InAl₄P₄As (R3m, #160), uniaxial strain ε = +2% along [11̄00]; DFT (r2SCAN); lattice constant a 4.013 Å; lattice constant c 48.40 Å; density 3.152 g/cm³; mean distance to the nearest neighbour 2.397 Å; shortest distance from In to its first shell of neighbours 2.496 Å; longest distance from In to its first shell of neighbours 2.556 Å
Pb3SnS4 (C2/m), +1.5% biaxial strain in the (001) plane; DFT (r2SCAN); lattice constant a 14.13 Å; lattice constant b 4.260 Å; lattice constant c 7.181 Å; density 6.766 g/cm³; mean distance to the nearest neighbour 2.950 Å; shortest distance from Pb to its first shell of neighbours 2.964 Å
PdPtF₆ (R3̄, #148), uniaxial strain ε = -1% along [0001]; DFT (r2SCAN); lattice constant a 5.065 Å; lattice constant c 14.34 Å; density 6.498 g/cm³; mean distance to the nearest neighbour 1.987 Å; longest distance from F to its first shell of neighbours 2.107 Å [experimental value: unstrained PdPtF6 (R-3): a = 5.038, c = 14.316 Å (diffraction)]
MgY₃N (Pm3̄m, #221); DFT (r2SCAN); lattice constant a 4.880 Å; density 4.359 g/cm³; mean distance to the nearest neighbour 2.642 Å
ordered Ga₀.₅Al₀.₅P (R3m, #160), -0.75% biaxial strain parallel to (0001); DFT (r2SCAN); lattice constant a 3.833 Å; lattice constant c 18.98 Å; density 3.272 g/cm³; mean distance to the nearest neighbour 2.353 Å; shortest distance from Ga to its first shell of neighbours 2.354 Å; longest distance from Ga to its first shell of neighbours 2.364 Å
LiCuGa₂Se₂S₂ (C2, #5); hybrid DFT (HSE06); lattice constant a 7.838 Å; lattice constant b 10.75 Å; lattice constant c 5.529 Å; density 4.280 g/cm³; mean distance to the nearest neighbour 2.346 Å; β of the conventional cell 134.0 °
MgZr₃N (Pmmm, #47); DFT (r2SCAN); lattice constant a 3.330 Å; lattice constant b 4.427 Å; lattice constant c 6.490 Å; density 5.415 g/cm³; mean distance to the nearest neighbour 2.435 Å; shortest distance from Zr to its first shell of neighbours 2.213 Å
ordered In₀.₈₇₅Al₀.₁₂₅As (R3m, #160); DFT (r2SCAN); lattice constant a 4.281 Å; lattice constant c 83.94 Å; density 5.347 g/cm³; mean distance to the nearest neighbour 2.605 Å
Rb₂K₃AgO₂Te (Pmm2, #25); DFT (r2SCAN); lattice constant a 5.374 Å; lattice constant b 5.523 Å; lattice constant c 9.588 Å; density 3.243 g/cm³; mean distance to the nearest neighbour 2.596 Å; shortest distance from K to its first shell of neighbours 2.703 Å
LaRh₂Zn₃ (P6/mmm, #191); DFT (r2SCAN); lattice constant a 5.437 Å; lattice constant c 4.095 Å; density 8.567 g/cm³; mean distance to the nearest neighbour 2.673 Å; mean distance from Zn to its 8 nearest neighbours 2.649 Å
chalcopyrite AgGaS₂ (I4̄2d, #122), uniaxial strain ε = -1.2% along [110]; hybrid DFT (HSE06); lattice constant a 5.734 Å; lattice constant c 10.55 Å; density 4.626 g/cm³; mean distance to the nearest neighbour 2.356 Å; shortest distance from S to its first shell of neighbours 2.288 Å; longest distance from S to its first shell of neighbours 2.566 Å [experimental value: unstrained AgGaS2 (I-42d): a = 5.755 Å; unstrained AgGaS2 (chalcopyrite, I-42d): density 4.72 g/cm³ (X-ray)]
BaCu₃O₄ (Cmmm, #65), uniaxial strain ε = +1.5% along [001]; DFT (r2SCAN); lattice constant a 5.502 Å; lattice constant b 10.96 Å; lattice constant c 4.013 Å; density 5.381 g/cm³; mean distance to the nearest neighbour 2.031 Å; shortest distance from Cu to its first shell of neighbours 1.915 Å [experimental value: BaCu3O4 (Cmmm): a = 5.54, b = 10.97, c = 3.94 Å (diffraction, on the paper's own axes)]